DFT results

Crystal, Symmetry, Case, Theory, Remark, Result, experimental value
In2BNP2, "Cm, No. 8", -, optPBE-vdW, -, density of states within about 0.2 eV of the Fermi energy 0.049 states/eV per atom, -
wurtzite zinc monoxide, "P6_3mc, No. 186", "biaxial ε∥ = -2%, (10-10) plane", HSE06, -, lowest ω_opt(Γ) (< 0 if imaginary) 95.92 cm^-1, -
LaVO4, I41/a, started as C2/c, HSE06+BSE, doubtful, exciton binding energy (lowest direct state) 1.233 eV; lowest dipole-allowed exciton energy 3.840 eV; BSE refractive index at 589 nm 2.260, -
K2Ca2PAs, "P4mm, No. 99", -, HSE06, -, a-axis lattice constant 5.069 Å; c-axis lattice parameter 7.600 Å; density ρ 2.247 g/cm3; mean distance to the closest neighbouring atom 3.029 Å, -
SrMgPt2Sn, I-4m2, -, LDA, -, enthalpy of formation -0.79 eV per atom, -
MoIr2Ga, "P4/mmm, No. 123", -, r2SCAN, -, density of states within about 0.2 eV of the Fermi energy 0.383 states/eV per atom; mean Fermi velocity ⟨vF⟩ 6.059 10⁵ m/s; direction-averaged Drude plasma frequency 5.891 eV; basal-plane Drude plasma energy ħω_p 5.832 eV; Drude plasma frequency for light polarized along c 6.009 eV; ρ × λ (directional average) 12.27 10⁻¹⁶ Ω m², -
Rb2NaBeF6, "Fm-3m, No. 225", -, HSE06, "doubtful: the average over energy may be far from the value at the Fermi level itself, and can even change the other way", density of states within about 0.2 eV of the Fermi energy 1.224 states/eV per atom, -
fct iron platinum, -, pressure: 3 GPa, PBEsol, -, volume per atom 13.2 Å³ per atom, FePt (P4/mmm) at ambient pressure: volume = 13.80 Å³/atom (diffraction)
Sn2Si3, "Imm2, No. 44", -, HSE06, doubtful, calculated Eg^dir 0.206 eV, -
magnesium molybdate, "I4_1/amd, No. 141", -, rVV10, -, calculated energy gap 3.56 eV, "MgMoO4 (C2/m): band gap = 4.97 eV (single crystal, optical absorption edge)"
MnCo2Pb3, "Cmmm, No. 65", -, PBEsol, -, longitudinal sound velocity vl (polycrystalline) 3.640 km s⁻¹; aggregate shear-wave velocity VS 1.927 km s⁻¹; Debye characteristic temperature from elastic data 241.4 K, -
molybdenum dinitride, "Fd-3m, No. 227", -, rSCAN, -, volume per atom 25.0 Å³ per atom, -